PET-OMat-S (machine-learned potential) gives TaCrN2 (P4/mmm) an elastic constant C44 of 51.48 GPa, a Poisson's ratio (Hill average) of 0.333, a longitudinal speed of sound in a polycrystal of 6.085 km/s, a transverse speed of sound in a polycrystal of 3.047 km/s and an elastic Debye temperature of 473.4 K.
GW (G₀W₀@PBEsol) gives ordered RuGe0.5Si0.5 (P2_1) (+1.5% [100] uniaxial strain) (remark: doubtful: the step to a band edge, which was taken from another method's bands, may not hold here) a theoretical smallest direct gap of 0.339 eV. In experiments on unstrained RuGe0.5Si0.5 (alloy, P213), the band gap is 0.2 eV (electrical transport).
GGA-PBEsol predicts that Mn2Cu2GeSb (Pmm2) ((100)-plane biaxial strain: +1%) has a longest distance from Cu to its first shell of neighbours of 2.791 Å and a strain normal to the (100) plane of -0.950 %.
GGA-PBE predicts that LiMgP (P4/nmm) has a theoretical smallest direct gap of 1.774 eV.
GGA-PBEsol gives Cs2CuAlCl6 (P-3m1) an elastic constant C33 of 44.84 GPa and an elastic constant C44 of 2.81 GPa.
SCAN gives ScFePd (Imma) (remark: doubtful: it includes the strain energy of another functional's geometry) a formation energy of -0.54 eV per atom.
rev-vdW-DF2 gives ordered W0.25Mo0.75Te2 (Pmm2) ((010)-plane biaxial strain: -1.6%) a lattice constant a of 3.478 Å, a lattice constant b of 14.19 Å, a lattice constant c of 6.026 Å, a density of 8.333 g/cm³, a mean distance to the nearest neighbour of 2.722 Å and a shortest distance from Mo to its first shell of neighbours of 2.721 Å.
optB88-vdW predicts that V3B4 (Immm) ((001)-plane biaxial strain: +0.8%) has a volume of 8.7 Å³ per atom. As measured, unstrained V3B4 (Immm) has a volume of 8.52 Å³/atom (diffraction).
r²SCAN predicts that double perovskite Ca2FeMoO6 has a largest spin moment on one atom of 3.710 μB. When it is measured, the ordered moment is 4 μB (for Fe, neutron diffraction).
GGA-PBE predicts that In3P2As (I-4m2) has a volume of 27.5 Å³ per atom.
HSE06@PBE predicts that a nanosheet of ordered W0.5Mo0.5O3 (uniaxial ε = +1.2% along the shortest lattice translation) (remark: doubtful) has an ionization energy of 9.23 eV.
PW91 predicts that Ta2NbSi6 (C222) has a density of states within about 0.2 eV of the Fermi level of 0.358 states/eV per atom.